First-principles data

| formula | space group | system | functional | calculated energy gap [eV] | measured |
|---|---|---|---|---|---|
| CdZn3S4 | Amm2 | +1.6% biaxial strain in the (001) plane, other dimensions held | B3LYP | 3.00 | Cd0.25Zn0.75S (alloy, P63mc): band gap = 3.2 eV (film, optical absorption) |